r²SCAN predicts that tetragonal ordered SnSi1.5Ge1.5C [No. 119] (remark: doubtful: the average over energy may be far from the value at the Fermi level itself, and can even change the other way) has a D(E) averaged from about 0.4 eV below to about 0.4 eV above E_F of 0.093 states/eV per atom.
HISS+SOC predicts that Nb substituting for Ta in TaB [Cmcm] (25% Nb) has a D(E) averaged from about 0.4 eV below to about 0.4 eV above E_F of 0.171 states/eV per atom.
GGA-PBEsol gives orthorhombic CuPtNi7 [No. 42] a D(E) averaged from about 0.4 eV below to about 0.4 eV above E_F of 1.455 states/eV per atom, a spin polarization near the Fermi level of -61.36 %, a largest on-site spin moment of 0.656 μ_B and an energy of mixing ΔE_mix (reference states: Ni8Cu and Pt8Cu, both in space group I4/mmm) of -17.60 meV per atom.
GGA-PBEsol gives a neutral Y-on-In antisite (site 2 of 3) in Y6In5Ga [C2/m] (36-atom cell) a D(E) averaged from about 0.4 eV below to about 0.4 eV above E_F of 0.715 states/eV per atom.
r2SCAN+D3(BJ)-ATM gives trigonal PtPd3P2Te6 [No. 164] a D(E) averaged from about 0.4 eV below to about 0.4 eV above E_F of 0.364 states/eV per atom and an energy of mixing ΔE_mix (reference states: Pd2PTe3 and Pt2PTe3, both in space group P-3m1) of 7.290 meV per atom.
GGA-PBEsol predicts that 2H-niobium(IV) sulfide [No. 194] has a D(E) averaged from about 0.4 eV below to about 0.4 eV above E_F of 0.715 states/eV per atom.
GGA-PBEsol gives the Fe_Ru defect in tetragonal Ru4YP2 [No. 136] (site fraction 1/16) a D(E) averaged from about 0.4 eV below to about 0.4 eV above E_F of 0.772 states/eV per atom, a spin polarization near the Fermi level of -1.25 %, a total magnetic moment per cell of 1.508 μ_B and a largest on-site spin moment of 1.270 μ_B.
SOGGA predicts that monoclinic Ag2Li3Lu [No. 12] has a D(E) averaged from about 0.4 eV below to about 0.4 eV above E_F of 0.524 states/eV per atom.
OFR2 gives Sb substituting for Nb in NbAu2 [P6/mmm] (25% Sb) a D(E) averaged from about 0.4 eV below to about 0.4 eV above E_F of 0.512 states/eV per atom.
r²SCAN predicts that Ta substituting for Al (site 2 of 3) in FeAl6 [Cmcm] (1 in 24) has a D(E) averaged from about 0.4 eV below to about 0.4 eV above E_F of 0.334 states/eV per atom.
DFT-LDA predicts that the Co_Ta defect in cubic Cr2Ta [No. 227] (site fraction 1/8) has a D(E) averaged from about 0.4 eV below to about 0.4 eV above E_F of 1.101 states/eV per atom, a spin polarization near the Fermi level of -3.35 %, a total magnetic moment per cell of 1.115 μ_B and a largest on-site spin moment of 0.706 μ_B.
GGA-PBEsol predicts that the Co_Fe defect (14-fold site) in tetragonal Al3Fe4V [No. 123] (site fraction 1/16) has a D(E) averaged from about 0.4 eV below to about 0.4 eV above E_F of 0.794 states/eV per atom, a spin polarization near the Fermi level of -41.42 % and a largest on-site spin moment of 0.714 μ_B.
r²SCAN predicts that monoclinic Mn3Sr2As2O2 [No. 12] has a D(E) averaged from about 0.4 eV below to about 0.4 eV above E_F of 0.352 states/eV per atom, a spin polarization near the Fermi level of -19.43 % and a largest on-site spin moment of 4.266 μ_B. As measured, Mn3Sr2As2O2 (I4/mmm) has an ordered moment of 3.4 μB (for Mn, 4 K, neutron powder diffraction).
HISS gives the As_Si defect in ThSi2-type yttrium disilicide [No. 141] (site fraction 1/20) a D(E) averaged from about 0.4 eV below to about 0.4 eV above E_F of 0.335 states/eV per atom.
HSE predicts that a neutral In-on-Ag antisite in AgIn [P6/mmm] (36-atom cell) has a D(E) averaged from about 0.4 eV below to about 0.4 eV above E_F of 0.290 states/eV per atom.
GGA-PBEsol gives the Hf_Y defect (site 2 of 2) in tetragonal InPd12Y3 [No. 123] (site fraction 1/6) a D(E) averaged from about 0.4 eV below to about 0.4 eV above E_F of 0.611 states/eV per atom.
HISS predicts that the neutral V_Fe defect (9-fold site) in trigonal Ga2Fe6B [No. 157] (supercell of 27 atoms) has a D(E) averaged from about 0.4 eV below to about 0.4 eV above E_F of 0.164 states/eV per atom, a spin polarization near the Fermi level of -26.02 %, a total magnetic moment per cell of 44.84 μ_B and a largest on-site spin moment of 2.978 μ_B.
HSE predicts that the neutral V_N defect (site 3 of 5) in monoclinic Nb4Hf3C2N5 [No. 8] (supercell of 42 atoms) has a D(E) averaged from about 0.4 eV below to about 0.4 eV above E_F of 0.269 states/eV per atom.
GGA-PBEsol predicts that cubic V4NbZr [No. 216] has a D(E) averaged from about 0.4 eV below to about 0.4 eV above E_F of 1.496 states/eV per atom.
r2SCAN-L gives the Ir_Rh defect (4-fold site) in tetragonal Rh5MnSe8 [No. 119] (site fraction 1/10) (remark: doubtful) a D(E) averaged from about 0.4 eV below to about 0.4 eV above E_F of 0.451 states/eV per atom, a spin polarization near the Fermi level of 8.89 %, a total magnetic moment per cell of 4.235 μ_B and a largest on-site spin moment of 3.601 μ_B.
r2SCAN+SOC predicts that the neutral V_Al defect (6-fold site) in monoclinic Al5Cu2AgCo2 [No. 8] (supercell of 30 atoms) (remark: doubtful: the average over energy may be far from the value at the Fermi level itself, and can even change the other way) has a D(E) averaged from about 0.4 eV below to about 0.4 eV above E_F of 0.438 states/eV per atom.
r²SCAN predicts that the neutral V_Ru defect (site 3 of 3) in monoclinic Al6Ru5 [No. 12] (supercell of 33 atoms) has a D(E) averaged from about 0.4 eV below to about 0.4 eV above E_F of 0.565 states/eV per atom.
GGA-PBEsol gives monoclinic CuFeZn2Na4F12 [No. 8] a D(E) averaged from about 0.4 eV below to about 0.4 eV above E_F of 0.240 states/eV per atom and a largest on-site spin moment of 3.856 μ_B.
GGA-PBEsol predicts that tetragonal ZnLi3Co8Ge4 [No. 139] has a D(E) averaged from about 0.4 eV below to about 0.4 eV above E_F of 0.664 states/eV per atom, a Hill-averaged shear modulus G_H of 85.59 GPa, an E_VRH of 213.0 GPa, a highest phonon frequency at q = 0 for the cell used in the calculation of 493.1 1/cm, an energy of mixing ΔE_mix (reference states: Co2ZnGe and Co2LiGe, both in space group P4/mmm) of -30.52 meV per atom and a ν_H of 0.244.
r²SCAN gives triclinic ordered TiV4Ge0.5Si2.5 [No. 1] a D(E) averaged from about 0.4 eV below to about 0.4 eV above E_F of 0.751 states/eV per atom.
r2SCAN+rVV10 predicts that Y3FeAl3Si2 [P-62m] has a D(E) averaged from about 0.4 eV below to about 0.4 eV above E_F of 0.443 states/eV per atom.
r²SCAN predicts that the neutral V_Co defect (next to 2 Al, 8 Co and 2 Ti) in tetragonal AlCo6Ti [No. 123] (supercell of 32 atoms) (remark: doubtful) has a D(E) averaged from about 0.4 eV below to about 0.4 eV above E_F of 0.700 states/eV per atom, a spin polarization near the Fermi level of -61.51 %, a total magnetic moment per cell of 27.83 μ_B and a largest on-site spin moment of 1.572 μ_B.
DFT-LDA gives the Se_Te defect in hexagonal Sc3As2Te [No. 194] (site fraction 1/8) a D(E) averaged from about 0.4 eV below to about 0.4 eV above E_F of 0.309 states/eV per atom.
BEEF-vdW gives monoclinic Ga3Ag4 [No. 8] a D(E) averaged from about 0.4 eV below to about 0.4 eV above E_F of 0.298 states/eV per atom.
r²SCAN predicts that Pt6AuSn [P4/mmm] has a D(E) averaged from about 0.4 eV below to about 0.4 eV above E_F of 0.842 states/eV per atom.
HSE predicts that the neutral C_i defect in rhombohedral Ti2CGe [No. 166] (supercell of 28 atoms) has a D(E) averaged from about 0.4 eV below to about 0.4 eV above E_F of 0.384 states/eV per atom.
r2SCAN+SOC predicts that Zr8C4O3 [C2/m] has a D(E) averaged from about 0.4 eV below to about 0.4 eV above E_F of 0.332 states/eV per atom.